Simulation summary

crystal	space group	case	method	remark	result	lab value
Au3Cu4	Imm2	+2% (001) biaxial strain, out-of-plane dimension fixed	PBE	-	density of states within about 0.2 eV of the Fermi level 0.281 states/eV per atom	-
Ni2Cu3	I4/mmm	-	r²SCAN	doubtful	density of states within about 0.2 eV of the Fermi level 0.711 states/eV per atom	-
face-centered cubic Ru	-	at 4 gigapascals	PBEsol	-	density of states within about 0.2 eV of the Fermi level 1.034 states/eV per atom; shear modulus (Hill average) 207.0 GPa; Young's modulus (Hill average) 521.6 GPa; enthalpy relative to the hcp structure 130.1 meV/atom	Ru (hcp, P63/mmc) at ambient pressure: shear modulus 170 GPa (298 K, annealed), Young's modulus 432 GPa
rutile-type WO2	-	-	vdW-DF-C09	-	density of states within about 0.2 eV of the Fermi level 0.315 states/eV per atom	-
SrAu5	P6/mmm	-	PBEsol	doubtful	density of states within about 0.2 eV of the Fermi level 0.385 states/eV per atom	-
CoNi3	R-3m	+3% biaxial strain in the (0001) plane, other dimensions held	PBEsol	-	density of states within about 0.2 eV of the Fermi level 1.357 states/eV per atom; mean Fermi velocity 2.718 10⁵ m/s; spin polarisation near the Fermi level -75.41 %; largest spin moment on one atom 1.760 μB; energy relative to the unstrained cell 30.69 meV/atom; mean in-plane stress, positive in tension 14.17 GPa	unstrained CoNi3 (alloy, Fm-3m): ordered moment 1.9 μB (for Co, neutron diffuse scattering)
CuOsCa2O6	Fm-3m	-	r²SCAN	-	density of states within about 0.2 eV of the Fermi level 0.439 states/eV per atom; spin polarisation near the Fermi level 28.70 %; largest spin moment on one atom 0.957 μB	-
SiC	R-3m	-	vdW-DF-C09	-	density of states within about 0.2 eV of the Fermi level 0.314 states/eV per atom	-
InB2N2Sb	P3m1	at 6 gigapascals	rev-vdW-DF2	-	density of states within about 0.2 eV of the Fermi level 0.129 states/eV per atom	-
SnGeSi	P3m1	-2.4% [0001] uniaxial strain	revPBE	-	density of states within about 0.2 eV of the Fermi level 0.037 states/eV per atom	-
Pd2AgCu	Fm-3m	-	LDA	doubtful	density of states within about 0.2 eV of the Fermi level 0.547 states/eV per atom	-
NiSi2	P-3m1	at the lattice parameters of NiAl2	PBE	-	density of states within about 0.2 eV of the Fermi level 0.481 states/eV per atom	-